Sc2SnHfO6 in R-3 (3 GPa) was studied in PBEsol, where its lattice constant a equals 5.595 Å, its lattice constant c equals 15.01 Å, its density equals 5.916 g/cm³, its mean distance to the nearest neighbour equals 2.066 Å and its mean distance from the Sn site to its 6 nearest neighbours equals 2.454 Å.

HfZrTiN3 in C2 was studied in PBEsol, where its lattice constant a equals 5.435 Å, its lattice constant b equals 9.407 Å, its lattice constant c equals 3.135 Å, its density equals 9.116 g/cm³ and its mean distance to the nearest neighbour equals 2.189 Å.

Hf9W4S in P63/mmc (+1% biaxial strain in the (0001) plane) was studied in PBEsol, where its lattice constant a equals 8.670 Å, its lattice constant c equals 8.420 Å, its density equals 14.38 g/cm³, its mean distance to the nearest neighbour equals 2.711 Å, its shortest distance from Hf to its first shell of neighbours equals 2.646 Å and its longest distance from Hf to its first shell of neighbours equals 3.240 Å.

Experimentally, unstrained YBaCuFeO5 (P4mm) has a = 3.871, c = 7.663 Å (powder XRD). YBaCuFeO5 in P4mm ((001) biaxial strain, ε = -0.5%) was studied in PBE, where its lattice constant a equals 3.875 Å, its lattice constant c equals 7.867 Å, its density equals 5.983 g/cm³, its mean distance to the nearest neighbour equals 2.077 Å, its shortest distance from Ba to its first shell of neighbours equals 2.781 Å and its longest distance from Ba to its first shell of neighbours equals 2.952 Å.

Experimentally, unstrained Ta2O5 (β, orthorhombic) has a density of 8.18 g/cm³. Within LDA, tantalum pentoxide in Pmm2 ((001) biaxial strain, ε = -1.6%) is found to have a lattice constant a of 3.752 Å, a lattice constant b of 7.127 Å, a lattice constant c of 6.227 Å, a density of 8.813 g/cm³, a mean distance to the nearest neighbour of 1.912 Å and a shortest distance from Ta to its first shell of neighbours of 1.893 Å.

MoPtS4 in P-6m2 was studied in PBE+D3(BJ), where its lattice constant a equals 3.247 Å, its lattice constant c equals 11.75 Å, its density equals 6.491 g/cm³, its mean distance to the nearest neighbour equals 2.421 Å, its shortest distance from S to its first shell of neighbours equals 2.419 Å and its longest distance from S to its first shell of neighbours equals 2.423 Å.

Cu2CdSnO4 in P-3m1 (10 GPa) was studied in PBEsol, where its lattice constant a equals 3.258 Å, its lattice constant c equals 11.48 Å, its density equals 6.646 g/cm³, its mean distance to the nearest neighbour equals 1.865 Å, its shortest distance from Cu to its first shell of neighbours equals 1.728 Å and its longest distance from Cu to its first shell of neighbours equals 1.828 Å.

Within r2SCAN, Sn2Ge3Si7 in Cm is found to have a lattice constant a of 20.96 Å, a lattice constant b of 3.959 Å, a lattice constant c of 6.595 Å, a density of 3.956 g/cm³, a mean distance to the nearest neighbour of 2.420 Å and a β of the conventional cell of 90.13 °.